Computed values

According to DFT-PBEsol, hexagonal SnBi [No. 194] (remark: doubtful: it includes the strain energy of another functional's geometry) has a structural energy difference relative to the Cmce form of 39.18 meV atom⁻¹.

According to PET-MAD-S 1.6 (machine-learned potential), orthorhombic TiWSi4 [No. 38] has a bulk modulus B0 of 159 GPa.

According to DFT-PBEsol, alpha-BIBO (remark: doubtful) has a cell length b of 5.214 angstrom. When BiB3O6 (C2) is measured, a = 7.116, b = 4.993, c = 6.508 Å (monoclinic, crystal structure from earlier work, on the paper's own axes).

According to rev-vdW-DF2, TiNbAl6 [C2/m] (+2% biaxial strain in the (100) plane) has a N(E) within ~0.2 eV of EF of 0.363 states/eV per atom, an E_strain of 11.00 meV atom⁻¹ and an average of the two in-plane principal stresses (tension taken as positive) of 5.198 GPa.

At the DFT-PBE level, trigonal GeSi5C6 [No. 157] (biaxial ε∥ = +1%, (10-10) plane) shows a cell parameter along the c axis of 5.180 angstrom, a ρ of 3.584 g/cc, an average nearest-neighbor distance of 1.910 angstrom, a smallest first-neighbour distance of silicon of 1.891 angstrom, a longest center-to-vertex distance in the Si coordination polyhedron of 1.933 angstrom and an εzz (z normal to the (10-10) plane) of -0.299 %.

According to MACE-MPA-0 (machine-learned potential), monoclinic lanthanum yttriate (LaYO3) [No. 11] has an average volume per atom of 15.2 Å3/atom.

At the DFT-PBEsol level, tetragonal hafnium titanate (HfTiO4) [No. 119] (remark: doubtful) shows a conduction-band effective mass of 0.75 mₑ.

According to DFT-r2SCAN, tetragonal Sc4AlN5 [No. 139] (remark: without LO-TO splitting) has a top zone-centre optical mode of 792 1/cm.